DFT results

zinc silicon nitride (R3m) by DFT-r2SCAN -> hole mass (harmonic mean over directions) 0.681 m_e
LuScTi4Co6 (I4/mmm), pressurized to 7.5 GPa by rVV10 -> magnetic moment 0.31 μB/atom
CdAlSbTe (R3m) by M08-HX -> calculated smallest direct gap 4.047 eV
Ba2LaSbO6 (Fm-3m), same cell size and shape as Ba2YSbO6 by optB88-vdW -> calculated band gap 4.63 eV
Na3LiSr2O4 (Cm) by DFT-PBEsol -> mean electronic relative permittivity 3.427, long-wavelength refractive index (mean over directions) 1.851
Sn2PtTe6 (P-3m1) by HISS -> calculated band gap 0.00 eV
Ge5SSe3Te (I4mm) by rVV10 -> hole mass (harmonic mean over directions) 0.125 m_e
Bi2Se2Te (R3m) by r²SCAN+D4 -> volume 31.1 Å³/atom [experiment: Bi2Se2Te (R-3m): volume 29.43 Å³/atom (diffraction)]
Sn3Si5GeC3 (Cm) by SevenNet-l3i5 (machine-learned potential) -> longitudinal speed of sound in a polycrystal 5.468 km/s, transverse speed of sound in a polycrystal 2.717 km/s, elastic Debye temperature 346.1 K
Cs3F2Br (P-3m1), -4.5% biaxial strain in the (10-10) plane by DFT-r2SCAN -> static dielectric constant 7.4
MnFe2Ni (R-3m) by MEAM (force field) -> volume 11.8 Å³/atom
LaCO3F (P-62m) by r²SCAN+D3(BJ)-ATM -> formation energy -2.97 eV/atom
BeZnTe2 (I-42d) by DFT (LDA) -> volume 24.2 Å³/atom
Hf2N2Te (Immm) by DFT-PBEsol (remark: doubtful) -> electron effective mass 0.34 m_e
CuGa7 (Fm-3m) by DFT-PBEsol -> formation energy 0.05 eV/atom
ZnSbSe (Pmn21) by rev-vdW-DF2 -> volume 23.5 Å³/atom
Ba2YSbO6 (R-3) by WC (remark: doubtful) -> hole mass (harmonic mean over directions) 1.341 m_e
CuAsS (P-3m1), same cell size and shape as CuAsSe by DFT-r2SCAN -> density of states within about 0.2 eV of the Fermi level 0.299 states/eV per atom
Co4Al3GaGe4 (I4mm) by LAK -> magnetic moment 0.21 μB/atom
Ag2CdGeS4 (I-42m), -1% strain applied along the [100] axis by PBEsol+D3(BJ) -> volume 22.0 Å³/atom
antimony trifluoride (Ama2), pressurized to 0.5 GPa by GW (G0W0@PBEsol) -> calculated smallest direct gap 7.295 eV
Fr2MoCuI6 (Fm-3m) by DFT-r2SCAN (remark: not the ground state) -> magnetic moment 0.30 μB/atom
WMo2STe2Se3 (Cm) by BEEF-vdW -> formation energy -0.49 eV/atom
SrCaTe2 (P4/mmm) by DFT-HSE06 -> calculated band gap 2.42 eV
C40 chromium disilicide, (0001) plane strained biaxially by -1% by DFT-PBEsol -> lowest optical phonon at the zone centre (negative if imaginary) 207.3 cm⁻¹
Ta4NbW5 (P4/mmm) by DFT-r2SCAN -> volume 16.8 Å³/atom
Ti2Ga (P63/mmc) by DFT-PBEsol -> bulk modulus 131 GPa
SrMgO2 (P3121) by r²SCAN+rVV10 -> volume 15.2 Å³/atom
Cs2TiSe3 (Cmcm) by MACE-MPA-0+D3(BJ) (machine-learned potential) (remark: without LO-TO splitting) -> highest zone-center phonon 342 cm-1
BeZn3SSe3 (P3m1) by DFT-PBEsol -> elastic constant C13 39.73 GPa, elastic constant C33 146.7 GPa, elastic constant C44 28.06 GPa, Poisson's ratio (Hill average) 0.296, longitudinal speed of sound in a polycrystal 4.862 km/s, transverse speed of sound in a polycrystal 2.617 km/s
Rb2NaCaF6 (Fm-3m), pressurized to 9 GPa by DFT-PBEsol -> volume 14.6 Å³/atom
PtNiS4 (P2/m) by r²SCAN+D3(BJ) -> volume 17.1 Å³/atom